Simulation summary

| formula | symmetry | case | measured | method | remark | result |
|---|---|---|---|---|---|---|
| Ca2MgRu2 | Immm | - | - | GGA-PBEsol | - | near-Fermi-level density of states (DOS, window half-width ≈ 0.2 eV) 0.354 states/eV per atom; Hill-averaged shear modulus G_H 31.77 GPa; aggregate Young's modulus Y (VRH) 83.63 GPa; VRH Poisson's ratio 0.316; polycrystalline longitudinal elastic wave velocity v_l 4.976 km s⁻¹; polycrystalline transverse sound velocity 2.579 km s⁻¹ |
| CuSiO3 | R-3, No. 148 | - | - | r²SCAN | - | magnetization M 0.20 μB per atom |
| NpAsS | P4/nmm, No. 129 | +1.5% biaxial strain in the (001) plane | - | LDA | - | magnetization M 1.20 μB per atom |
| NiTe | I4/m, No. 87 | - | NiTe (P63/mmc): bulk modulus = 103 GPa | GGA-PBEsol | - | compression modulus 88 GPa |
| Pb3SeTe2 | I4/mmm, No. 139 | - | - | SevenNet-0 (machine-learned potential) | - | formation energy from the elements -0.48 eV atom⁻¹ |
| NaPbLaBr6 | P3, No. 143 | - | - | LDA | - | calculated band-gap energy 3.00 eV |
| ZrTiWTe6 | P-31m, No. 162 | - | - | HSE | - | calculated band-gap energy 0.00 eV |
| B-Ta2O5 | - | -1.5% uniaxial strain along [100] | unstrained Ta2O5 (Amm2): band gap = 4.0 eV (powder, diffuse reflectance) | HSE | - | calculated direct band gap 4.963 eV; strain energy 2.537 meV atom⁻¹; σ (uniaxial, tension positive) -4.286 GPa |
| CsReF6 | R-3 | - | - | rMGGAC | - | magnetization M 0.25 μB per atom |
| rhombohedral graphite (C) | - | +1.5% uniaxial strain along [11-20], other dimensions held | - | LDA | - | strain energy 5.349 meV atom⁻¹; σ (uniaxial, tension positive) 16.32 GPa |
| Co4PtNiAl2 | Cmmm, No. 65 | - | - | EAM (force field) | - | Hill-averaged shear modulus G_H 43.48 GPa; aggregate Young's modulus Y (VRH) 118.5 GPa; VRH Poisson's ratio 0.362; polycrystalline longitudinal elastic wave velocity v_l 4.753 km s⁻¹; polycrystalline transverse sound velocity 2.209 km s⁻¹; Debye temperature derived from elastic moduli 317.8 K |
| wurtzite ZnSe | - | -1.5% uniaxial strain along [1-100] | unstrained ZnSe (F-43m): electron mass = 0.16 m_e (298 K, density-of-states) | HISS | - | electron band mass 0.15 mₑ |
| Mo3PtB4 | Pmmm, No. 47 | - | - | r²SCAN | - | near-Fermi-level density of states (DOS, window half-width ≈ 0.2 eV) 0.448 states/eV per atom |
| C10H14MgN4O8 | P-1, No. 2 | at 3 GPa | - | r2SCAN+D3(BJ) | doubtful | electron band mass 2.24 mₑ |
| IrPtCuAl6 | P4mm, No. 99 | - | - | LDA | doubtful: it includes the strain energy of another functional's geometry | formation energy from the elements -0.43 eV atom⁻¹ |
| AlSc6InN8 | C2/m, No. 12 | - | - | PET-OMat-S+D3(BJ) (machine-learned potential) | - | Hill-averaged shear modulus G_H 144.6 GPa; aggregate Young's modulus Y (VRH) 351.3 GPa; VRH Poisson's ratio 0.215; polycrystalline longitudinal elastic wave velocity v_l 9.014 km s⁻¹; polycrystalline transverse sound velocity 5.433 km s⁻¹; Debye temperature derived from elastic moduli 802.0 K |
| Ta3Co4Al | P4/mmm, No. 123 | - | - | MS0 | - | formation energy from the elements -0.33 eV atom⁻¹ |
| KFeF6 | R-3 | - | - | r²SCAN | - | magnetization M 0.38 μB per atom |
| C8H5ClN4 | P-1, No. 2 | -0.5% biaxial strain in the (001) plane | - | LDA | - | calculated direct band gap 2.486 eV |
| Cs2CoH4 | I4/mmm, No. 139 | - | - | HSE | - | magnetization M 0.14 μB per atom |
| VF3 | C2/m, No. 12 | - | VF3 (R-3c): volume = 12.95 Å³/atom (diffraction) | rVV10 | - | average volume per atom 13.6 Å³/atom |
| MnNi2 | P2_1/m, No. 11 | - | - | GGA-PBEsol | - | unit-cell edge length a 2.480 Å; lattice parameter b 4.032 Å; cell parameter along the c axis 6.572 Å; volumetric mass density 8.863 g/cm3; average distance from each atom to its closest neighbor 2.457 Å; interaxial angle β in the conventional cell 100.8 degrees |
| RhCo3Ni2Pt6 | I4/mmm | - | - | LDA (VWN) | - | near-Fermi-level density of states (DOS, window half-width ≈ 0.4 eV) 1.387 states/eV per atom; spin polarisation near the Fermi level -35.57 %; highest spin moment of any atom 1.817 μ_B |
| Zr4C3O | R-3m, No. 166 | - | - | r²SCAN | - | volumetric mass density 6.699 g/cm3; average distance from each atom to its closest neighbor 2.295 Å; unit-cell edge length a 3.325 Å; cell parameter along the c axis 32.38 Å; mean distance between the zirconium site and the 6 closest atoms 2.349 Å |